Calculated properties

According to LAK, WNb3O8 (Pmmm) has a density of states within about 0.4 eV of the Fermi level of 0.435 states/eV per atom.
According to PBE, HfWO5 (I4mm, tetragonal) has a mean electron mass of 0.46 m_e.
At the HSEsol level, AlBP2 (P-4m2, tetragonal) shows a calculated smallest direct gap of 1.455 eV.
According to MACE-MPA-0 (machine-learned potential), cubic perovskite SrNbO3 (Pm-3m) (-1.5% biaxial strain in the (001) plane) has an energy relative to the unstrained cell of 7.633 meV/atom and a mean in-plane stress, positive in tension of -6.276 GPa.
According to rSCAN, S (P3_121, trigonal) (remark: without LO-TO splitting) has a top optical phonon of 490 cm-1. Measurements on S (Fddd) find a highest zone-centre phonon of 476.8 cm⁻¹ (vibrational spectroscopy below 20 K).
At the SevenNet-l3i5 (machine-learned potential) level, GaSbTe3 (Immm) (remark: without LO-TO splitting) shows a top optical phonon of 127 cm-1.
According to r²SCAN, PbMgS2 (P3m1) has a hole mass (harmonic mean over directions) of 0.647 m_e.
According to r²SCAN, monoclinic LiBO2 (-1.5% biaxial strain in the (001) plane) has a lattice constant a of 5.742 Å, a lattice constant b of 4.292 Å, a lattice constant c of 6.451 Å, a density of 2.241 g/cm³, a mean distance to the nearest neighbour of 1.493 Å and a shortest distance from Li to its first shell of neighbours of 1.933 Å. In experiments on LiBO2 (monoclinic, infinite BO2 chains, P21/c), a = 5.853, b = 4.346 Å (single crystal, P2_1/c setting, single-crystal XRD, on the paper's own axes). In experiments on unstrained LiBO2 (P21/c), the density is 2.18 g/cm³.
At the PBE level, Co5Cu3 (P-6m2, hexagonal) (+2.4% biaxial strain in the (0001) plane, other dimensions held) shows a density of states within about 0.2 eV of the Fermi level of 0.836 states/eV per atom, a spin polarisation near the Fermi level of -60.41 %, a largest spin moment on one atom of 1.788 μB and a mean in-plane stress, positive in tension of 8.998 GPa.
According to HSE06, a free-standing 2D crystal of MoS2 (+3% uniaxial strain along a shortest lattice vector, other dimensions held) has a calculated band gap of 2.1 eV.
At the mBJ level, calcite-type ZnCO3 (+3% biaxial strain in the (10-10) plane) shows a hole mass (harmonic mean over directions) of 1.868 m_e.
According to PBE, MnAu2 (I4/mmm, tetragonal) has a density of states within about 0.2 eV of the Fermi level of 0.298 states/eV per atom, a mean Fermi velocity of 8.585 10⁵ m/s, a spin polarisation near the Fermi level of 2.21 % and a largest spin moment on one atom of 4.286 μB. Measurements on it find an ordered moment of 3.04 μB (tetragonal, for Mn, 290 K).
At the PBE level, α-quartz SiO2 (P3_121, trigonal) (-1.5% biaxial strain in the (0001) plane, other dimensions held) (remark: doubtful) shows a hole mass (harmonic mean over directions) of 3.393 m_e.
According to PET-MAD-S 1.6 (machine-learned potential), KAlF4 (I-4m2, tetragonal) (remark: without LO-TO splitting) has a top optical phonon of 787 cm-1.
At the rSCAN level, ZrSiC2 (P3m1, trigonal) shows a calculated band gap of 0.4 eV.
At the BLYP level, Fe4STe3 (Pmm2) (+2% biaxial strain in the (100) plane) (remark: doubtful: it relaxed to a cell whose proportions differ from the given one's by over 8%) shows a net moment of 1.3 μB/atom.
According to vdW-DF, Ti3NbCo8 (R3m, rhombohedral) (+3% biaxial strain in the (11-20) plane) has a density of states within about 0.4 eV of the Fermi level of 1.522 states/eV per atom.
According to PBE, LiCo4Ge6 (I-42m) has a volume of 15 Å³/atom.
According to HSE06@PBE, Ba2LaAg5S6 (C2/m) has a calculated smallest direct gap of 2.607 eV.
According to MACE-MPA-0+D3(BJ) (machine-learned potential), BiAlSb2 (P-4m2, tetragonal) has a lowest optical phonon at the zone centre (negative if imaginary) of 22.79 cm⁻¹.
According to optB88-vdW, rock-salt HfC (Fm-3m, cubic) has a volume of 13 Å³/atom.
According to SevenNet-0 (machine-learned potential), GaInAsSb (R3m, rhombohedral) (+4.5% uniaxial strain along [0001], other dimensions held) has a lowest optical phonon at the zone centre (negative if imaginary) of 49.89 cm⁻¹.
At the GLLB-SC level, Ca2AsF (P-3m1, trigonal) shows a calculated band gap of 1.7 eV.
According to PBE, zinc-blende CdTe (F-43m) (-3% uniaxial strain along [111]) has a lowest optical phonon at the zone centre (negative if imaginary) of 132.0 cm⁻¹.
According to MS2, Cd2SSe (P3m1, trigonal) has a mean electron mass of 0.11 m_e.
According to PBE, HfTi2C3 (P-3m1, trigonal) has a density of states within about 0.2 eV of the Fermi level of 0.149 states/eV per atom, a Drude plasma energy (mean over directions) of 3.590 eV, a Drude plasma energy (in the basal plane) of 3.537 eV, a Drude plasma energy (along c) of 3.694 eV, a resistivity times mean free path, ρλ (mean over directions) of 24.24 10⁻¹⁶ Ω m² and a resistivity times mean free path, ρλ (in the basal plane) of 25.32 10⁻¹⁶ Ω m².
According to PET-MAD-S 1.6 (machine-learned potential), TaSiC2 (P6_3mc, hexagonal) has a bulk modulus of 206 GPa.
At the PBE level, NaBiO2 (P21/m) (remark: doubtful) shows a density of 5.721 g/cm³, a lattice constant a of 6.873 Å and a lattice constant c of 7.019 Å.
According to PBEsol+D3, Ga3AlP2Sb2 (Amm2, orthorhombic) has a volume of 24 Å³/atom.
According to PBE, K2VAsO6 (Fm-3m, cubic) (at 9 GPa) has a lowest optical phonon at the zone centre (negative if imaginary) of 70.01 cm⁻¹ and a birefringence (extraordinary less ordinary index) of 0.000.
According to LDA, CsAgMgSe2 (P-4m2, tetragonal) (remark: doubtful) has a hole mass (harmonic mean over directions) of 1.427 m_e.
According to r2SCAN+D3(BJ), ZrSnS2Se2 (P3m1, trigonal) has a mean electron mass of 0.46 m_e.